Computed values

crystal  space group  system  functional  remark  volume [Å³ per atom]  measured
cubic Ba2 Bi1 S6 Ta1  Fm-3m  pressure: 8 GPa  PET-OMat-S (machine-learned potential)  -  24.5  -
Ga2SbAs  P3m1  P3m1 order with 50% unlike pairs  PET-OMat-S+D3(BJ) (machine-learned potential)  -  25.9  -
CoAg  P63/mmc  spins alternating (11-20) planes  DFT (PBE)  -  14.5  -
CSiO4  R-3m  at 8 GPa  DFT-LDA  -  12.9  -
monoclinic B1 In3 N6 Sc2  Cm  -  PET-OMat-S (machine-learned potential)  -  12.9  -
ZnLu2O4  I4/mmm  -  MACE-MPA-0 (machine-learned potential)  -  12.0  -
MoCoNiSi6  Imm2  -  DFT (PBEsol)  -  13.7  -
MoFeAs8  P-31c  -  DFT (PBE)  -  18.1  -
rock-salt YN  Fm-3m  -  WC  -  14.4  volume = 14.50 Å³/atom (diffraction)
HfTiMo2  P2/m  at 4.5 GPa  CHGNet 0.3.0 (machine-learned potential)  -  17.0  -
monoclinic Hf5 S6 Se2 Te2  Cm  -  PBE+D3(BJ)  -  24.0  -
MgZnO2  P3m1  +3% biaxial strain in the (0001) plane  DFT (PBEsol)  -  12.0  -
trigonal Co8 Mo1 Nb1 Ta2  P3m1  biaxially strained by +1.6% in the (0001) plane  DFT (PBE)  -  12.8  -
hexagonal Au3 Pt1 Th2  P-6m2  -  DFT (r2SCAN)  -  22.5  -
tetragonal Ge2 Pb1 Si1  P-4m2  ordered variant in P222  DFT (PBEsol)  -  25.9  -
cubic S3 Se1 Sn4  Pm-3m  -  DFT (PBEsol)  -  24.3  -
ZrTa4W3C8  R3m  -2.4% biaxial strain in the (0001) plane  DFT (PBEsol)  -  10.6  -
monoclinic Ga1 In1 S6 Sc2  Cm  biaxially strained by -2% in the (001) plane  DFT (PBEsol)  -  20.6  -
PdAu2In3  Cmmm  -  DFT (PBEsol)  -  21.0  -
MnZnO2  P3m1  +1.6% uniaxial strain along [1-100]  MACE-MPA-0 (machine-learned potential)  not the ground state  13.3  -
monoclinic Ga2 In4 P3 Sb3  Cm  -  MACE-MPA-0+D3(BJ) (machine-learned potential)  -  27.8  -
BaCoFeAs2  I-4m2  -  MACE-MPA-0 (machine-learned potential)  -  19.8  -
tetragonal Ca1 Hf2 O6 Sr1  P4/mmm  -  DFT (PBEsol)  -  13.5  -
PdRu3Ge2Si2  Pm  -  DFT (PBEsol)  -  14.1  -
tetragonal Nb1 O6 Ru1 Sr2  I4/m  -  revPBE  -  13.0  -
tetragonal N2 Nb1 Zr1  P4/mmm  -  PET-OMat-S (machine-learned potential)  -  11.6  -
trigonal Al2 As6 B3 Ga1  P3m1  -  DFT (PBEsol)  -  17.9  -
SnZn2SeTe2  P-3m1  -  DFT-LDA  -  23.0  -
trigonal Cr1 N3 Nb1 Ti1  P-3m1  ordering with P-3m1 symmetry, 33% of pairs unlike  DFT (PBEsol)  -  9.4  -
CuBiF4  Cmmm  -  DFT (r2SCAN)  -  15.2  -
4H-Ge  P63/mmc  -  DFT-LDA  -  21.8  Ge (Fd-3m): volume = 22.64 Å³/atom (298 K, diffraction)
cubic Ge2 O6 Sc1 Ta1  Fm-3m  -  TPSS  -  12.9  -